Simulation summary

Compound; Space group; Case; Theory; Remark; Volume [Å³/atom]; expt.
Au2Cu3Ni5Tb2; Pmmm; -; PBE; -; 15.4; -
lanthanum sesquiselenide; R-3m; -; LDA; -; 31.3; -
AsGa2P; Cm; under biaxial strain of -3% in the (100) plane; PBEsol; -; 20.4; -
Ag2Ge2O3; R-3m; external pressure of 3 GPa; PET-OMAD-S (machine-learned potential); -; 13.7; -
LaO6RuSr2; R-3; under biaxial strain of -1.5% in the (11-20) plane; MACE-MPA-0 (machine-learned potential); -; 14.9; -
Al2GaP3; Cmc21; Cmc21 site ordering, fraction of unlike pairs = 56%; PBE; -; 20.9; -
Al6MoNb; P-6m2; -; LDA; -; 15.0; -
GaAlAsSb; R3m; +3% biaxial strain in the (0001) plane; PBEsol; -; 26.9; -
SnGe2Te3; Cm; -; PET-OMAD-S (machine-learned potential); -; 27.8; -
InGaAl2N4; Cm; -1.6% biaxial strain in the (001) plane; PET-OMAD-S+D3(BJ) (machine-learned potential); -; 11.4; -
HfKLaO6Ti; F-43m; external pressure of 4 GPa; PET-OMAD-S (machine-learned potential); -; 12.5; -
AlGaP2; P-4m2; under biaxial strain of +2% in the (001) plane; PBE; -; 21.3; -
strontium titanium oxide; P4mm; -; r²SCAN+rVV10; doubtful; 11.9; SrTiO3 (Pm-3m): volume = 11.85 Å³/atom (diffraction)
LiLa2RuO6; P21/c; -; PBE; not the ground state; 12.6; volume = 12.20 Å³/atom (diffraction)
MoNbRu6; P4/mmm; -; PET-OMat-S (machine-learned potential); -; 14.6; -
MnSSeZn; R3m; -; PET-OMat-S (machine-learned potential); -; 18.4; -